Computed values

Within DFT (PBEsol), Ba2SrSnN [P4/mmm] is found to have a mean atomic volume of 31 Å^3/atom.
cesium fluoride [F-43m, cubic] was studied in DFT (r2SCAN), where its ΔH_f equals -2.8 eV per atom. When CsF (Fm-3m) is measured, the formation enthalpy is -554.7 kJ/mol (298 K).
Ta3MnO6 [Immm, orthorhombic] was studied in DFT (PBE), where its maximum on-site magnetic moment equals 4.11 μ_B, its volume magnetization μ_0M equals 0.00 T, its magnitude of the spin polarisation of the Fermi-level density of states equals 0.0 % and its ferromagnetic stabilization energy relative to the lowest competing magnetic order equals -23 meV per magnetic atom.
CoCr5S8 [P-1] was studied in DFT (r2SCAN), where its computed band gap E_g equals 0.3 eV.
RbS [P6_3/mmc, hexagonal] was studied in hybrid DFT (HSE06), where its computed minimum direct band gap equals 2.85 eV.
Within DFT (r2SCAN), U2PS [R-3m, rhombohedral] is found to have a density ρ of 9.95 g/cm³, a cohesion energy of 5.89 eV per atom and a density of states at the Fermi level of 0.65 per eV per atom.
Within hybrid DFT (HSE06), MgSO4 [I-42m] is found to have a computed band gap E_g of 7.2 eV.
copper(I) selenocyanate [P6_3mc, hexagonal] was studied in DFT (r2SCAN), where its density ρ equals 3.58 g/cm³, its signed distance to the hull of all other phases (positive above) equals 355 meV atom⁻¹ and its cohesion energy equals 4.45 eV per atom.
K2HgS2 [I4/mmm] was studied in DFT (r2SCAN), where its net magnetic moment μ equals 0.0 μB/atom.
Within DFT (r2SCAN), Os2CaB2 [Fddd, orthorhombic] is found to have a bulk elastic modulus of 181 GPa.
Sc2AlSiB2C2 [P3m1] was studied in DFT (r2SCAN), where its net magnetic moment μ equals 0.0 μB/atom.
Cs2MnF4 [P21/m] was studied in DFT (PBE), where its ΔH_f equals -2.5 eV per atom.
Within r²SCAN+rVV10, orthorhombic CsPbCl3 [Pnma] is found to have a bulk elastic modulus of 24 GPa. Experimentally, it has a bulk modulus of 19 GPa (orthorhombic perovskite, 300 K, high-pressure synchrotron powder XRD).
Rb2AgF6 [I4/mmm] was studied in DFT (r2SCAN), where its decomposition energy per F2 released equals 1.80 eV per molecule and its relative mass loss Δm/m_0 for the first F2 release step equals 4.8 %.
Within r²SCAN+U, MnNi4Cl10 [C2/m, monoclinic] is found to have a density ρ of 3.28 g/cm³ and a signed distance to the hull of all other phases (positive above) of 6 meV atom⁻¹.
Within DFT (r2SCAN), LaEuO2Se [I4mm] is found to have a density ρ of 6.68 g/cm³, a signed distance to the hull of all other phases (positive above) of 32 meV atom⁻¹, a cohesion energy of 5.92 eV per atom and a density of states at the Fermi level of 0.62 per eV per atom.
Cr2AgSe3Cl [Ima2, orthorhombic] was studied in r²SCAN fit to orders, where its magnon bandwidth from energy mapping equals 109 meV, its Curie-Weiss temperature from energy mapping equals 420 K and its spin stiffness D (fit to magnetic orderings) equals 139 meV Å².
Within r²SCAN+D4, AuBiS2 [P3_121, trigonal] is found to have a density ρ of 7.88 g/cm³ and a signed distance to the hull of all other phases (positive above) of 46 meV atom⁻¹.
Within r²SCAN+U, manganese chromate [Pca2_1, orthorhombic] is found to have a net magnetic moment μ of 0.8 μB/atom. Measurements on Mn0.5Cr0.5O2 (alloy, orthorhombically distorted rutile, CaCl2 type, Pnnm) find a saturation moment per atom of 0.107 μB.
Within DFT (r2SCAN), Nb3Ba2RbO10 [Amm2, orthorhombic] (remark: without LO-TO splitting) is found to have a highest-frequency Γ mode without LO–TO splitting of 916 cm-1.
Within DFT (r2SCAN), Nb7ScO12 [R3, rhombohedral] is found to have a clamped-ion permittivity ε_∞ computed with the r2SCAN functional of 7.64.
KRbSiF6 [P6_3mc, hexagonal] was studied in DFT (r2SCAN), where its clamped-ion permittivity ε_∞ computed with the r2SCAN functional equals 1.93.
Within HSE06+D3, GeSbH4Cl3 [P1, triclinic] is found to have a ΔH_f of -0.3 eV per atom.
Within hybrid DFT (HSE06), NiAgCl3 [R-3c, rhombohedral] is found to have a computed minimum direct band gap of 3.74 eV.
Within hybrid DFT (HSE06), NaBa4CuO4(CO3)2 [I-42m] is found to have a computed band gap E_g of 2.9 eV.
cerium bromide [P6_3/m, hexagonal] was studied in r²SCAN+U, where its rigidity modulus equals 15 GPa and its tensile modulus equals 39 GPa.
ZrGeTe [P4/nmm, tetragonal] (spin polarisation off) was studied in DFT (PBE), where its mean atomic volume equals 23 Å^3/atom. When ZrGeTe (P4/nmm) is measured, the volume is 21.42 Å³/atom (diffraction).
Within DFT (r2SCAN), Li3Pt2Au7 [P4/mmm] is found to have a density ρ of 15.64 g/cm³, a signed distance to the hull of all other phases (positive above) of 10 meV atom⁻¹, a cohesion energy of 3.71 eV per atom and a density of states at the Fermi level of 0.26 per eV per atom.
Within r²SCAN+U, VSrO3 [I4/mcm, tetragonal] is found to have a maximum on-site magnetic moment of 0.74 μ_B, a volume magnetization μ_0M of 0.00 T and a ferromagnetic stabilization energy relative to the lowest competing magnetic order of -11 meV per magnetic atom.
Within DFT (r2SCAN), Ni2SeS [P-4m2] is found to have a ΔH_f of -0.3 eV per atom.
Within DFT (PBE), cobalt phosphosulfide [Pmn2_1, orthorhombic] is found to have a mean atomic volume of 14 Å^3/atom.
Within DFT (PBEsol), Zn5Te4S [I-4m2] is found to have a density ρ of 5.55 g/cm³.